First-principles data

| Formula | Space group | System | Theory | Remark | Result | experimental value |
|---|---|---|---|---|---|---|
| Rh3CoCu6Al2 | Cm | - | SevenNet-0 (machine-learned potential) | without LO-TO splitting | highest optical phonon frequency at Γ 331 cm-1 | - |
| ZrTeClI | R3m, No. 160 | - | rVV10 | - | conduction-band effective mass 0.80 m_e | - |
| Y5ScGa2O2 | Amm2 | +4.5% shear strain between [010] and [100] | DFT (r2SCAN) | - | near-Fermi-level density of states (DOS, window half-width ≈ 0.2 eV) 0.681 states/eV per atom; total energy per atom referenced to zero strain 7.148 meV per atom; τ 2.500 GPa | - |
| Fe5Co6In | Immm, No. 71 | (001) in-plane biaxial strain of -1.6% | BEEF-vdW | - | net magnetic moment μ 1.93 Bohr magnetons per atom | - |
| TaMoCo3Al3 | Pmm2, No. 25 | - | hybrid DFT (HSE06) | - | theoretical E_gap 0.00 eV | - |
| Ag2AlGaSe4 | I-4, No. 82 | - | HSE06@PBE | - | theoretical direct band gap 1.779 eV | - |
| In2GaAlN4 | Imm2, No. 44 | (001) in-plane biaxial strain of +1% | DFT-PBEsol | - | m_h* (harmonic average over directions) 0.715 m_e; total energy per atom referenced to zero strain 1.215 meV per atom; ⟨σ_∥⟩ (tension positive) 1.507 GPa | - |
| MnAl | Imma, No. 74 | NM calculation | hybrid DFT (HSE06) | - | near-Fermi-level density of states (DOS, window half-width ≈ 0.4 eV) 0.703 states/eV per atom | - |
| Na2Li2RhO4 | C2/m, No. 12 | - | optB88-vdW | - | near-Fermi-level density of states (DOS, window half-width ≈ 0.2 eV) 0.414 states/eV per atom; DOS spin polarization near E_F -87.15 %; maximum spin magnetic moment on a single atom 0.544 μ_B | - |
| CaGeCl4 | C2/m | - | DFT (LDA) | - | conduction-band effective mass 0.65 m_e | - |
| ZrRh6Al | P4/mmm, No. 123 | (001) in-plane biaxial strain of +1% | DFT (r2SCAN) | - | volume per atom 14.6 Å3/atom | - |
| CsRbPtCl4Br2 | I-4m2, No. 119 | - | HSEsol | - | conduction-band effective mass 0.62 m_e | - |
| Zr4Se3S | C2, No. 5 | - | PET-OMat-S (machine-learned potential) | - | volume per atom 19.7 Å3/atom | - |
| Ni8As2P | C2/m, No. 12 | - | r²SCAN+rVV10 | - | near-Fermi-level density of states (DOS, window half-width ≈ 0.4 eV) 0.534 states/eV per atom | - |
| α-As2Te3 | C2/m | -2.4% biaxial strain in the (100) plane | HSE06+D3 | - | volume per atom 27.7 Å3/atom | unstrained As2Te3 (C2/m): volume = 28.45 Å³/atom (diffraction) |
| PdInF6 | P-1, No. 2 | under uniaxial strain of +2.4% in the [100] direction, other dimensions fixed | AM05 | - | theoretical E_gap 0.00 eV | - |
| ReW3O12 | Im-3m, No. 229 | - | PBEsol+U | - | theoretical E_gap 0.00 eV | - |
| Rh4NiFe5 | P3m1, No. 156 | - | hybrid DFT (HSE06) | - | net magnetic moment μ 1.93 Bohr magnetons per atom | - |
| Ag6Cu2Zn | Fmmm | - | hybrid DFT (HSE06) | - | theoretical E_gap 0.00 eV | - |
| Ti3MoSe6 | R-3 | - | DFT-PBEsol | - | near-Fermi-level density of states (DOS, window half-width ≈ 0.2 eV) 0.649 states/eV per atom; DOS spin polarization near E_F -8.54 %; maximum spin magnetic moment on a single atom 0.641 μ_B | - |
| GeMn3NiO7 | P63, No. 173 | - | DFT (r2SCAN) | - | theoretical k-mesh bandgap (can be wider than the actual bandgap, values under 0.1 eV given as 0) 0.00 eV | - |
| Ga4NPAs2 | P3m1 | - | PET-OMAD-S (machine-learned potential) | - | ΔE_f -0.19 eV/atom | - |
| Cr5W4 | P-3m1, No. 164 | - | DFT-PBEsol | - | volume per atom 13.2 Å3/atom | - |
| MnCo5Zn6 | Cmmm, No. 65 | - | DFT-PBEsol | - | volume per atom 11.6 Å3/atom | - |